Calculated properties

Sn<sub>2</sub>Rh<sub>2</sub>Ce(100) surface in P4/nmm, 4.4 Å slab / r²SCAN (remark: doubtful: it includes the strain energy of another functional's geometry) / surface formation energy: 0.93 J m⁻²
Ru2NiCuAl4 in I4mm, (100) surface, 10.0 Å film / PBEsol / WF: 4.93 eV
Ni<sub>2</sub>PtRu(100) surface in I-4m2, 5.4 Å slab / MACE-MPA-0 (machine-learned potential) / surface formation energy: 2.23 J m⁻²
BiGaSn<sub>5</sub>In in P4/mmm / PBEsol+D3 / DOS near E<sub>F</sub> (about ±0.4 eV): 0.546 states/eV per atom
Zr<sub>2</sub>CuSb<sub>3</sub> in P-4m2, Sn<sub>Sb</sub> (8-fold site), 1 of 12 replaced / PBEsol / DOS near E<sub>F</sub> (about ±0.4 eV): 0.587 states/eV per atom
Fe<sub>4</sub>VTi<sub>3</sub>Ta<sub>4</sub> in P2/m / PET-OMat-S (machine-learned potential) / polycrystalline transverse sound velocity: 2.664 km s⁻¹ / Debye temperature (elastic): 362.7 K
Y<sub>4</sub>CNSe<sub>2</sub> in P2/m, neutral Y<sub>i</sub>, relative to the pure elements, supercell of 32 atoms / r²SCAN+D3(BJ) (remark: doubtful: it includes the strain energy of another functional's geometry) / formation enthalpy: 5.88 eV
SnLi<sub>2</sub>I<sub>4</sub> in P-1, Bi<sub>Sn</sub>, 1 of 5 replaced / HSE06 (remark: doubtful: the cells may differ in a second way, such as a distortion that only some of them made, so their differences needn't come from the stated change) / theoretical largest gap near E<sub>F</sub>: 1.586 eV / theoretical E<sub>gap</sub> (HOMO-LUMO): 1.586 eV
TiHfSi<sub>4</sub>(110) surface in Pmma, 7.6 Å slab / r²SCAN / mean distance to the closest neighbouring atom: 2.468 Å / extent of the slab's atomic coordinates along the surface normal: 6.760 Å / min. internuclear distance: 2.325 Å
AlIrSc<sub>2</sub> in Fm-3m, Ta<sub>Sc</sub>, 1 of 16 replaced / GAM (remark: doubtful: it includes the strain energy of another functional's geometry) / substitution energy: 1.09 eV
Pt<sub>2</sub>VSSe<sub>5</sub> in Cm, 2D sheet, 1-layer slab / HSE06+D3(BJ) / theoretical band gap: 1.08 eV
Cu<sub>6</sub>Ni<sub>5</sub>Rh(001) surface in P2/m, 18.4 Å slab / HSE06 / DOS near E<sub>F</sub> (about ±0.2 eV): 0.202 states/eV per atom
Ge2SnF8, neutral F vacancy (site 1 of 3) in a sheet, 33-atom cell / PBEsol (remark: doubtful) / VBM depth below vacuum: 5.49 eV
Sc4OsCl4 in C2/c, (110) surface, 15.9 Å film / HSE06 / EA: 2.28 eV
ZrPS in C2/m / LDA / DOS near E<sub>F</sub> (about ±0.4 eV): 0.195 states/eV per atom
Ta<sub>2</sub>SrO<sub>6</sub> in P-31m / r²SCAN+D3(BJ)-ATM / cell volume per atom: 14.3 Å^3/atom [expt.: Ta2SrO6 (Pnma): volume = 13.12 Å³/atom (diffraction)]